First-principles data

In the lab, CaMgSi2O6 (C2/c) shows a = 9.747, b = 8.932, c = 5.249 Å (powder XRD, on the paper's own axes). r2SCAN0 predicts that diopside (CaMgSi2O6) has a lattice constant a of 9.708 Å, a lattice constant b of 8.868 Å, a lattice constant c of 5.229 Å and a cell angle β of 105.95 degrees.
When YAg2 (I4/mmm) is measured, a = 3.701, c = 9.201 Å (MoSi2 type). r2SCANh predicts that YAg2 (I4/mmm, no. 139) has a lattice constant a of 3.720 Å and a lattice constant c of 9.197 Å.
Experimentally, NbS2Cl2 (C2/m) has a = 6.278, b = 11.091, c = 6.693 Å (crystal structure determination, on the paper's own axes). r2SCANh gives NbS2Cl2 (C2/m, no. 12) a lattice constant a of 6.310 Å, a lattice constant b of 11.106 Å, a lattice constant c of 7.026 Å and a cell angle β of 110.82 degrees.
Experiment gives BaO2 (I4/mmm) a = 3.807, c = 6.83 Å. revPBE+D3 gives tetragonal BaO2 a lattice constant a of 3.820 Å and a lattice constant c of 6.895 Å.
SCAN gives Nb3Se5Cl7 (P21/m) a lattice constant a of 7.905 Å, a lattice constant b of 12.694 Å, a lattice constant c of 8.291 Å and a cell angle β of 108.09 degrees.
Experiment gives Nb5Si3 (I4/mcm) a = 10.026, c = 5.071 Å (β, W5Si3 type). revTPSS predicts that Nb5Si3 (I4/mcm, no. 140) has a lattice constant a of 6.558 Å and a lattice constant c of 11.834 Å.
Experimentally, PrNi5 (P6/mmm) has a = 4.94, c = 3.97 Å (D2d). r2SCAN+D3 predicts that PrNi5 (P6/mmm, no. 191) has a lattice constant a of 4.915 Å and a lattice constant c of 3.910 Å.
When LaS (Fm-3m) is measured, a = 5.84 Å (rock-salt). vdW-DF3-opt2 gives rock-salt LaS (Fm-3m) a lattice constant a of 5.841 Å.